Calculated properties

When MgLa6Al in #123 is calculated with PET-OMAD-S (machine-learned potential), the ΔEf is -0.2 eV per atom.
We ran GW (G₀W₀@PBE) on cubic perovskite YAlO3 in Pm-3m and found that its calculated energy band gap is 4.6 eV.
When Bi2MnFeO6 in R3 (+3% biaxial strain in the (0001) plane) is calculated with GGA-PBEsol, the unit cell dimension a is 5.656 Å, the unit-cell edge length c is 12.92 Å, the ρ_calc is 8.697 g/cm^3, the average nearest-neighbor distance is 2.041 Å, the distance from oxygen to the closest atom in its first coordination shell is 1.942 Å and the distance from oxygen to the furthest atom in its first coordination sphere is 2.111 Å.
When Zn2PBr in #160 (ε_biax = +2% in the (0001) plane, all other strains zero) is calculated with PET-MAD-S 1.6+D3(BJ) (machine-learned potential), the strain energy per atom is 7.836 meV per atom and the average in-plane stress (tensile positive) is 2.620 GPa.
We ran HSE06@PBE on ordered Ba0.5Sr0.5O in #123 (at 6 gigapascals) and found that its calculated minimum direct band gap is 3.482 eV.
When HfPtS4 in #10 (ε_biax = +3% in the (100) plane, all other strains zero) is calculated with rVV10, the strain energy per atom is 17.28 meV per atom and the average in-plane stress (tensile positive) is 4.351 GPa.
We ran rev-vdW-DF2 on Fe2PCl in #99 (uniaxial strain ∥ [110]: -1%) and found that its magnetic moment per atom is 1.1 μ_B/atom.
We ran r2SCAN+rVV10 on Ga3Al2N5 in R3m and found that its directional harmonic mean hole mass ⟨1/mh*⟩⁻¹ is 0.573 m₀.
We ran MACE-MPA-0 (machine-learned potential) on VSi4C5 in #44 and found that its ΔEf is -0.1 eV per atom.
When In2GaAlSe6 in #146 (uniaxial strain ∥ [0001]: +1%) is calculated with r²SCAN, the cell volume per atom is 23 Å³ per atom.
In the lab, WO3 (P21/c) shows a volume of 13.22 Å³/atom (diffraction). When WO3 in #221 is calculated with GGA-PBEsol, the cell volume per atom is 14 Å³ per atom.
When WNbP2Br2 in #187 is calculated with rev-vdW-DF2, the density of states N(E) averaged over approximately EF ± 0.2 eV is 0.725 states/eV per atom.
In the lab, PbSnO3 (phase not stated) shows a density of 8.1 g/cm³. When cubic perovskite PbSnO3 is calculated with GGA-PBEsol, the ρ_calc is 9.173 g/cm^3, the average nearest-neighbor distance is 2.206 Å, the unit cell dimension a is 4.075 Å and the mean bond length between the Sn site and its 6 nearest neighbours is 2.038 Å.
We ran MACE-MPA-0 (machine-learned potential) on Cd2SnGeO6 in #146 (biaxial ε∥ = +0.8%, (0001) plane) and found that its strain energy per atom is 1.562 meV per atom and its average in-plane stress (tensile positive) is 2.447 GPa.
When ordered Si0.5Ge0.5 in #51 (biaxial ε∥ = -2%, (100) plane) is calculated with rSCAN, the cell volume per atom is 21 Å³ per atom.
We ran GGA-PBE on Li4CaCdGe2 in R-3m (+1% biaxial strain in the (0001) plane) and found that its cell volume per atom is 18 Å³ per atom.
We ran LDA on Rb2CdSe2O6 in #166 (remark: without LO-TO splitting) and found that its maximum zone-center phonon frequency (no LO-TO splitting) is 808 cm^-1.
We ran PET-OMat-S (machine-learned potential) on an isolated sheet of Cu2WS4 (uniaxial ΔL/L0 = +2% along the in-plane direction orthogonal to a shortest lattice vector) (remark: without LO-TO splitting) and found that its maximum zone-center phonon frequency (no LO-TO splitting) is 442 cm^-1.
When chalcopyrite ZnSiAs2 in #122 is calculated with CHGNet 0.3.0 (machine-learned potential), the cell volume per atom is 22 Å³ per atom.
We ran PBE+D3(BJ) on NbSn2Se6 in C2/m and found that its calculated energy band gap is 0.0 eV.
When LiAsNF in #160 is calculated with HSE06@PBE, the calculated energy band gap is 2.5 eV.
When ordered NiGe0.25Si0.75 in #6 (at 16 gigapascals) is calculated with GGA-PBE, the calculated energy band gap is 0.0 eV.
We ran GGA-PBE on Ba2CuO2Te in #123 (under uniaxial strain of +1% in the [001] direction, other dimensions fixed) and found that its average nearest-neighbor distance is 2.569 Å, its distance from barium to the closest atom in its first coordination shell is 2.756 Å and its distance from barium to the furthest atom in its first coordination sphere is 2.756 Å.
We ran PET-OMat-S (machine-learned potential) on Mg2CdZnO4 in #123 (uniaxial strain ∥ [110]: +1%) and found that its strain energy per atom is 0.629 meV per atom and its tension-positive uniaxial stress is 1.868 GPa.